Calculated properties

## C49 titanium disilicide [#63]
DFT-PBEsol results
density of states within about 0.2 eV of the Fermi level: 0.269 states/eV per atom

## CdZnSe2 [P3m1], (11-20) surface, 12.4 Å film
HSE06@PBE results
calculated band gap: 2.27 eV
experiment: bulk CdZnSe2 (alloy, F-43m): band gap 2.1 eV (experimental value quoted from Adachi's 2009 compilation)